Calculated properties

| Crystal | Symmetry | System | Functional | Volume [Å3/atom] | experiment |
|---|---|---|---|---|---|
| PrAgAl3 | I4mm | - | r²SCAN | 21 | - |
| AgCuCdSiTe4 | I-4 | biaxially strained by -0.8% in the (001) plane | r²SCAN | 30 | - |
| Li5PO | P4/mmm | - | HSE12 | 11 | - |
| HgCr2O4 | I4_1/amd | - | HSE06 | 12 | HgCr2O4 (Fd-3m): volume = 11.53 Å³/atom (293 K, diffraction) |